compound; space group; system; measured; functional; remark; result
NaLa₂TlTe₄; P2/m; -; -; GW (G0W0@PBE); -; calculated smallest direct gap 1.981 eV
Ba₃SrZn₂As₂Sb₂; Pm; -; -; HLE17; -; mean electron effective mass 0.30 m_e
VGeAs; I4mm; -; -; hybrid DFT (HSE06); doubtful: the run may have ended in a false, metastable or unconverged electronic or spin state; lowest optical phonon at the zone centre (negative if imaginary) 171.3 cm⁻¹
R-12; Fdd2; -; -; r2SCAN+D3(BJ); -; calculated smallest direct gap 6.047 eV
Au₂ZnSiTe₄; I4̄; -; -; evGW0@r2SCAN; -; calculated smallest direct gap 0.496 eV
MgZn₂O₃; P3m1; -; -; DFT (r2SCAN); -; "mean lattice thermal conductivity at 300 K 36.97 W/(m K); lattice thermal conductivity across the c axis at 300 K 40.70 W/(m K); lattice thermal conductivity along the c axis at 300 K 29.51 W/(m K); mean lattice thermal conductivity at 300 K with a single isotope of each element 39.95 W/(m K)"
Ta₂IrCo₅; Amm2; -; -; DFT (r2SCAN); -; "lattice constant a 4.183 Å; lattice constant b 5.232 Å; lattice constant c 8.985 Å; density 14.34 g/cm³; mean distance to the nearest neighbour 2.493 Å"
CsBi₂F₇; Cmmm; under uniaxial strain of +1.5% in the [001] direction, other dimensions fixed; -; WC; -; calculated smallest direct gap 3.500 eV
PbZn₄Te₅; Imm2; -; -; PET-OMAD-S (machine-learned potential); -; lowest optical phonon at the zone centre (negative if imaginary) 17.83 cm⁻¹
AlB₂N₃; P3m1; under 2.5 GPa; -; PBEsol+D3; -; calculated smallest direct gap 4.000 eV
La₂GaSn₂Ge; P6̄m2; -; -; HSEsol+SOC; -; calculated band gap 0.00 eV
SrTiSb; I4/mmm; -; -; hybrid DFT (HSE06); -; "shear modulus (Hill average) 28.58 GPa; Young's modulus (Hill average) 70.02 GPa; elastic constant C11 92.04 GPa; elastic constant C12 40.42 GPa; elastic constant C13 30.98 GPa; elastic constant C33 38.79 GPa"
CsKAu₂F₈; Imm2; -; -; DFT (PBEsol); doubtful; mean electron effective mass 2.48 m_e
Co₇In; Fm3̄m; -; -; LDA (VWN); -; "density of states within about 0.2 eV of the Fermi level 1.652 states/eV per atom; spin polarisation near the Fermi level -75.19 %; largest spin moment on one atom 1.686 μB"
BeZnIBr₃; P1; -; -; TASK; -; calculated band gap 5.56 eV
zirconium diselenide; R3̄m; -; ZrSe2 (P-3m1): smallest direct gap 1.61 eV; r2SCAN+D3(BJ); -; calculated smallest direct gap 1.392 eV
MoPtAl₂; P4/mmm; -2% equibiaxial strain in (001); -; HSEsol+SOC; -; "density of states within about 0.2 eV of the Fermi level 0.373 states/eV per atom; mean Fermi velocity 3.533 10⁵ m/s; energy relative to the unstrained cell 13.74 meV/atom; mean in-plane stress, positive in tension -7.812 GPa"
Ti₃VAl₂N₂; P3m1; -; -; DFT (PBEsol); without LO-TO splitting; highest zone-center phonon frequency 628 cm-1
Ga₃PAsN; Imm2; -; -; optB88-vdW; -; volume 18.2 Å³/atom
Pd₇PtIn₄; P1̄; -; -; SevenNet-0 (machine-learned potential); -; "transverse speed of sound in a polycrystal 1.495 km/s; elastic Debye temperature 195.7 K"
AgHgBiF₆; P3; -; -; DFT (PBEsol); without LO-TO splitting; highest zone-center phonon frequency 382 cm-1
TiBiTe₂; P6̄m2; -; -; rSCAN; -; formation energy -0.49 eV/atom
ZnCd₄SeTe₄; Imm2; -; -; AM05; -; calculated band gap 0.74 eV
Ba₂Cu₂STeSe; Cm; +2% equibiaxial strain in (001); -; r2SCAN+D3(BJ)-ATM; -; "energy relative to the unstrained cell 4.256 meV/atom; mean in-plane stress, positive in tension 1.276 GPa"
YAuIn₅; P4/mmm; -; -; DFT (PBEsol); -; volume 23.8 Å³/atom
SrInBi2; C2/m; -; -; DFT (PBEsol); -; calculated band gap 0.00 eV
Zr₂Ta₃Nb₃O₁₂; P1; -; -; r2SCAN+D3(BJ)-ATM; -; "mean electronic relative permittivity 6.292; long-wavelength refractive index (mean over directions) 2.508"
YMoGe; P4/nmm; -; -; DFT (r2SCAN); -; "spin polarisation near the Fermi level -47.31 %; largest spin moment on one atom 0.173 μB"
WMoS3Te; P3m1; -; -; r2SCAN+D3(BJ); -; lowest optical phonon at the zone centre (negative if imaginary) 28.98 cm⁻¹
Rb₃AuI₂; I4/mmm; -; -; PET-MAD-S 1.6 (machine-learned potential); -; formation energy -1.30 eV/atom
ordered Sc₀.₅In₀.₅N; P4/nmm; -; -; DFT (PBEsol); -; volume 11.9 Å³/atom
BaAg2SiTe2SSe; Cm; -; -; DFT (PBEsol); -; "hole mass (harmonic mean over directions) 0.385 m_e; highest zone-centre vibration of the computed cell 490.8 cm⁻¹"